- zinc-blende SiC, -3% uniaxial strain along [110]: SevenNet-l3i5 (machine-learned potential) (remark: without LO-TO splitting) ω_max(Γ) 715 1/cm [experimental value: unstrained SiC (3C (zinc blende), F-43m): highest zone-centre phonon = 797.5 cm⁻¹ (292 K, FTIR reflectance)]
- LuTaO4 in P2_1: PW91 (remark: without LO-TO splitting) ω_max(Γ) 774 1/cm
- Sr4Al2TaNbO12 in I4/mmm: MACE-MPA-0 (machine-learned potential) (remark: without LO-TO splitting) ω_max(Γ) 938 1/cm
- MnAgAl2 in P4/mmm: MACE-MPA-0 (machine-learned potential) (remark: without LO-TO splitting) ω_max(Γ) 278 1/cm
- R8 Si in R-3, +2% biaxial strain in the (0001) plane, other dimensions held: PBEsol (remark: without LO-TO splitting) ω_max(Γ) 457 1/cm [experimental value: unstrained Si (Fd-3m): highest zone-centre phonon = 523 cm⁻¹ (298 K, Raman scattering)]
- GaAlNP in R3m: PBE (remark: without LO-TO splitting) ω_max(Γ) 651 1/cm
- wurtzite CdS: PET-MAD-S 1.6 (machine-learned potential) (remark: without LO-TO splitting) ω_max(Γ) 301 1/cm [experimental value: CdS (F-43m): highest zone-centre phonon = 246 cm⁻¹ (film, 4.1 nm, 100 K, in situ resonant Raman)]
- vacancy-ordered double perovskite Rb2SnCl6: PBEsol (remark: without LO-TO splitting) ω_max(Γ) 300 1/cm [experimental value: highest zone-centre phonon = 318 cm⁻¹ (at room temperature, by Raman spectroscopy, on small crystals)]
- ordered CdS0.4Se0.2Te0.4 in R3m, -1.5% uniaxial strain along [0001]: PBEsol (remark: without LO-TO splitting) ω_max(Γ) 279 1/cm
- InGa2SbAs2 in P3m1: PBE (remark: without LO-TO splitting) ω_max(Γ) 239 1/cm
- ordered Cd0.25Zn0.75O in Amm2, +4.5% biaxial strain in the (001) plane, other dimensions held: SevenNet-l3i5+D3(BJ) (machine-learned potential) (remark: without LO-TO splitting) ω_max(Γ) 474 1/cm
- SnGeSSe in R3m: r2SCAN (remark: doubtful: it relaxed to a cell whose proportions differ from the given one's by over 8%; without LO-TO splitting) ω_max(Γ) 234 1/cm